Simulation summary

ZnCdSn₂O₆ (space group R3) by PBE → mean electron mass 0.16 electron masses
In₂ScSbSe₃Te₃ (space group Imm2) by PET-OMat-S (machine-learned potential) (remark: doubtful: the cell and its end members may not have kept one structure) → energy of mixing from In2Sb2Se3Te3 and In2Sc2Se3Te3 in the Imm2 structure 9.206 meV/atom
WMo (space group Imma) by PBEsol → density of states within about 0.2 eV of the Fermi level 0.520 states/eV per atom, mean Fermi velocity 7.290 10⁵ m/s
RuVO₄(100) surface (space group Cmmm), 13.0 Å thick by PBEsol → work function 5.3 eV
epsilon-indium monoselenide, two-dimensional (2D) nanosheet, 1 ML by PBE+D3(BJ) → cleavage energy 0.3 J/m²
monoclinic zirconium dioxide(010) surface (space group P2₁/c), 7.9 Å thick by PBE → surface energy 2.2 J/m² [experimental value: ZrO2 (monoclinic, P21/c): mean surface energy = 2.9 J/m² (surface enthalpy, hydrated surface, averaged over facets, calorimetry on nanoparticles)]
InGaPSb (space group P3m1), Pb-on-In substitution (PbIn), 1 out of 9 by PBEsol → density of states within about 0.4 eV of the Fermi level 0.223 states/eV per atom
iridium, thin (001)-oriented layer, approximately 10 Å thick, with Pt on the outermost Ir sites by vdW-DF → work function 5.4 eV
hcp iron(0001) surface, 5.7 Å thick by LDA (remark: doubtful) → density of states within about 0.2 eV of the Fermi level 1.212 states/eV per atom
CoNiSi₄ (space group P4/nmm), Ge-on-Si substitution (GeSi) (next to 2 Co, 2 Ni and 6 Si), 1 out of 32 by PBE (remark: doubtful: it includes the strain energy of another functional's geometry) → substitution energy 0.7 eV
In₄BAs₂Sb₃ (space group Cm), neutral In-on-As antisite (InAs) (site 2 of 2), 30-site supercell, all Δμ = 0 relative to the elemental phases by PET-OMAD-S (machine-learned potential) → defect formation energy 1.9 eV
Hf₂ZrSeS₅, neutral Se-on-S antisite (SeS) (site 2 of 3) in a sheet, 36-atom supercell by HSE03 → calculated widest gap near the Fermi level 1.494 eV, calculated gap between filled and empty levels 1.494 eV
rock-salt titanium monocarbide (space group Fm3̄m) by PBE → volume 10 Å³ per atom [experimental value: volume = 10.13 Å³/atom (diffraction)]
elemental mercury(112̄0) surface (space group P6/mmm), 14.0 Å thick by PBEsol → density of states within about 0.2 eV of the Fermi level 0.190 states/eV per atom
tetradymite-type Bi₂Te₂Se (space group R3̄m), two-dimensional (2D) nanosheet, 2 layers thick by PBE+D3(BJ) → ionization potential 5.1 eV
ilmenite cadmium metastannate(0001) surface (space group R3̄), 15.0 Å thick by PBEsol → surface energy 0.6 J/m²